## (11-20) InAl<sub>4</sub>AsSb<sub>4</sub> surface in R3m, film thickness 4.3 Å
HISS results
calculated lowest direct band-gap energy E<sub>dir</sub>: 2.412 eV

## (11-20) In<sub>4</sub>PAsSb<sub>2</sub> surface in P3m1, film thickness 8.8 Å
hybrid DFT (HSE06) results
calculated lowest direct band-gap energy E<sub>dir</sub>: 1.558 eV

## (010) MgHgS<sub>2</sub> surface in Pna2<sub>1</sub>, film thickness 12.2 Å
hybrid DFT (HSE06) results
calculated lowest direct band-gap energy E<sub>dir</sub>: 2.754 eV

## LaSeO<sub>3</sub>F in P-1
DFT (PBEsol) results
calculated lowest direct band-gap energy E<sub>dir</sub>: 4.221 eV

## InGa<sub>5</sub>TeSe<sub>5</sub> in Cm, nanosheet, 1 layer thick
HSE06+D3 results
calculated lowest direct band-gap energy E<sub>dir</sub>: 2.591 eV

## (010) In<sub>2</sub>SnTeO<sub>8</sub> surface in Cmmm, film thickness 7.0 Å
r2SCAN+D3(BJ) results
calculated lowest direct band-gap energy E<sub>dir</sub>: 1.962 eV

## MgWO4 in C2/c, sheet, 1 layer
vdW-DF-cx results
calculated lowest direct band-gap energy E<sub>dir</sub>: 4.171 eV
experiment: bulk MgWO4 (wolframite, monoclinic, P2/c): band gap 4.06 eV

## CaInClBr<sub>2</sub> in Cmcm
HISS results
calculated lowest direct band-gap energy E<sub>dir</sub>: 4.563 eV
directionally averaged hole effective mass (harmonic mean): 1.377 m_0

## (100) Tl<sub>3</sub>In<sub>2</sub>I<sub>5</sub> surface in C2/m, film thickness 14.0 Å
DFT-LDA results
remark: doubtful: the cells may differ in a second way, such as a distortion that only some of them made, so their differences needn't come from the stated change
calculated lowest direct band-gap energy E<sub>dir</sub>: 2.062 eV

## (100) KTlS surface in P2<sub>1</sub>/m, film thickness 22.2 Å
DFT (PBEsol) results
calculated lowest direct band-gap energy E<sub>dir</sub>: 1.697 eV

## (100) lithium ozonide surface in Imm2, film thickness 5.4 Å
hybrid DFT (HSE06) results
calculated lowest direct band-gap energy E<sub>dir</sub>: 1.732 eV

## (110) In<sub>2</sub>AlAs<sub>3</sub> surface in Cmc2<sub>1</sub>, film thickness 12.4 Å
hybrid DFT (HSE06) results
calculated lowest direct band-gap energy E<sub>dir</sub>: 1.752 eV

## Cd5SSe2Te2 in Cm
hybrid DFT (HSE06) results
calculated lowest direct band-gap energy E<sub>dir</sub>: 1.308 eV

## (100) K<sub>2</sub>NaNbO<sub>4</sub> surface in I-4, film thickness 14.3 Å
HSE12s results
calculated lowest direct band-gap energy E<sub>dir</sub>: 4.873 eV

## NaSnF2Cl in P21/m, (010) surface, 9.9 Å film
hybrid DFT (HSE06) results
calculated lowest direct band-gap energy E<sub>dir</sub>: 4.842 eV

## SrScSb in P4/nmm, (100) surface, 4.5 Å film
DFT (PBEsol) results
remark: doubtful: the gap is so narrow that the bands may be crossed or inverted
calculated lowest direct band-gap energy E<sub>dir</sub>: 0.062 eV